Calculated properties

Pd1 Se2 Ta10 W6 [I4/mmm]
functional: r2SCAN meta-GGA
crystal density: 15.81 g/cm³
energy relative to the most stable decomposition products: 43 meV/atom
cohesive energy (E_coh): 7.41 eV atom⁻¹
total density of states (TDOS) at EF: 0.57 per eV per atom

Fe2 Ge1 N3 [C222_1]
functional: r2SCAN meta-GGA
volume: 11.2 Å³ per atom

Fe2 H4 In1 Mn1 O8 [P2_1]
functional: r2SCAN meta-GGA
crystal density: 4.92 g/cm³
energy relative to the most stable decomposition products: 37 meV/atom
cohesive energy (E_coh): 4.46 eV atom⁻¹

Li1 Ni1 Rh2 [Imm2]
functional: r2SCAN meta-GGA
magnetic moment: 0.00 μB per atom

SiH2Se [P21/c]
functional: r2SCAN+D4
calculated Eg^dir: 3.67 eV

Cs2Zn3Nb2S9 [P1]
functional: G0W0@r2SCAN, before the exciton
calculated G₀W₀ quasiparticle gap (excitonic effects neglected): 3.49 eV

CoIr2Pd2 [P-3m1]
functional: r2SCAN meta-GGA
volume: 13.9 Å³ per atom

lithium tantalate (LiTaO3) [R-3c]
functional: r2SCAN meta-GGA
volume: 10.6 Å³ per atom
experimental value: LiTaO3 (R3c): volume 10.56 Å³/atom (diffraction)

Dy1 Ga2 Pd1 [Cmcm]
functional: GGA-PBE
enthalpy of formation: -0.80 eV atom⁻¹

potassium hexafluoroniobate (KNbF6) [Fm-3m]
functional: r2SCAN meta-GGA
volume: 23.5 Å³ per atom
experimental value: KNbF6 (P-4c2): volume 16.85 Å³/atom (diffraction)

La2MgRu3 [P63/mmc], no spin
functional: r2SCAN meta-GGA
enthalpy of formation: -0.08 eV atom⁻¹

Lu5Pd2Sb [I4/mcm]
functional: r2SCAN meta-GGA
enthalpy of formation: -0.81 eV atom⁻¹

Fe3 Mn1 Zr2 [R-3m]
functional: r2SCAN with spin-orbit coupling in second variation
magnetic anisotropy energy density K calculated with the r²SCAN functional: 0.48 MJ/m³
magnetic anisotropy energy (MAE) per magnetic atom calculated with the r²SCAN functional: 0.045 meV
orbital contribution μL to the moment of the most magnetic atom in r²SCAN: -0.006 μB

L21 Pd2ZrAl
functional: r2SCAN meta-GGA
enthalpy of formation: -0.82 eV atom⁻¹

chromium nitride (CrN) [Imm2]
functional: r2SCAN meta-GGA
magnetic moment: 0.16 μB per atom

lanthanum diantimonide (LaSb2) [C2/m]
functional: the RPA on formation and cohesion (on PBEsol's orbitals)
RPA formation energy: -0.95 eV atom⁻¹
experimental value: LaSb2 (Cmce): formation enthalpy -276 kJ/mol (300 K, direct-reaction isoperibol calorimetry)

ZnGaO(PO4) [C2/m]
functional: r2SCAN meta-GGA
volume: 11.8 Å³ per atom

Be1 Li2 S4 Si1 [I-4]
functional: HSE06 hybrid DFT
magnetic moment: 0.00 μB per atom

CoO [P63/mmc]
functional: a test of r2SCAN+U's magnetic order (no splitting calculated)
HSE06-calculated average altermagnetic (AM) splitting of opposite-spin bands: 0.000 eV

NiPd3Zn [P4/nmm]
functional: r2SCAN meta-GGA
energy relative to the most stable decomposition products: 28 meV/atom

Al4 O9 Sc2 [P-3c1]
functional: r2SCAN meta-GGA
calculated Eg^dir: 5.32 eV

high-temperature tetragonal La2NiO4
functional: r2SCAN+U
magnetic moment: 0.00 μB per atom

AgBe2AlTe4 [I-4]
functional: r2SCAN+rVV10
enthalpy of formation: -0.40 eV atom⁻¹

Au1 Rb2 Sn1 [Cmcm]
functional: r2SCAN meta-GGA
volume: 41.6 Å³ per atom